Calculated properties

Formula  Space group  Case  Functional  Remark  Result  experiment
zirconium titanium silicide (ZrTiSi2)  Pmn21  Al replacing Si (next to 2 Si, 4 Ti and 3 Zr), 1 of 16 replaced  r2SCAN+rVV10  -  density of states within about 0.4 eV of the Fermi level 0.343 states/eV per atom  -
S  P3221  substitutional I atom, 1 of 27 replaced  PBE0  -  calculated gap between filled and empty levels 1.990 eV; net spin moment of the cell 1 μB; largest spin moment on one atom 0.168 μB  -
HfGeSn2O8  Immm  -  r2SCAN meta-GGA  -  volume 11.5 Å³ per atom  -
fct FePt  -  -  MACE-MPA-0 (machine-learned potential)  -  energy of formation -0.23 eV per atom  formation enthalpy -45.9 kJ/mol (give or take 0.02)
O6Si2Ti  C2/c  -  DFT (PBE)  -  volume 12.1 Å³ per atom  -
MnGa2S4  -  Cu substituting for Mn in a sheet, 1 in 4  DFT-LDA  doubtful  work function 5.95 eV  -
In3GaSe4  P3m1  neutral In-on-Ga antisite (site 2 of 2), 48-atom cell, from the pure elements  PET-OMat-S+D3(BJ) (machine-learned potential)  -  defect formation energy -0.04 eV  -
indium gallium telluride (InGaTe2)  -  neutral Te vacancy (next to 3 Ga) in a sheet, 36-atom supercell  PBE+D4  -  ionization potential 5.17 eV  -
titanium niobium oxide (TiNbO4)  Cmmm  (100) surface plane, 6.6 Å thick film  DFT (PBEsol)  -  surface energy 0.64 J/m²  -
zirconium silicide (Zr2Si)  I4/mcm  (100) surface plane, 6.6 Å thick film  DFT (PBEsol)  -  density of states within about 0.2 eV of the Fermi level 0.876 states/eV per atom  -
CsCl-type AuCs  -  (110) surface plane, 9.3 Å thick film  DFT (PBEsol)  -  calculated smallest direct gap 1.605 eV  -
Ga3As2N  Cmc21  -  DFT (PBEsol)  -  volume 18.1 Å³ per atom  -
Ta2AsP  -  (010) film, about 8 Å thick ({100} on the underlying tetragonal axes), with Bi for the outermost As  DFT-LDA  -  calculated band gap 0.00 eV  -
vanadium iron boride (VFeB2)  Amm2  -  SevenNet-0 (machine-learned potential)  doubtful: it relaxed to a cell whose proportions differ from the given one's by over 8%  volume 8.6 Å³ per atom  -
intermetallic TiNbCo4  F-43m  Ta replacing Nb, 1 of 4 replaced  DFT (PBE)  -  density of states within about 0.4 eV of the Fermi level 1.511 states/eV per atom; spin polarisation near the Fermi level -12.52 %; largest spin moment on one atom 0.449 μB  -
3C-SiC  F-43m  -  PET-MAD-S 1.6 (machine-learned potential)  -  volume 10.3 Å³ per atom  volume 10.35 Å³/atom (diffraction)